Benchmark for β-C2H2CaO4

Volume: calculated: r2SCAN+rVV10 11.42 Å³/atom | experiment: 11.85 Å³/atom (100 K, diffraction)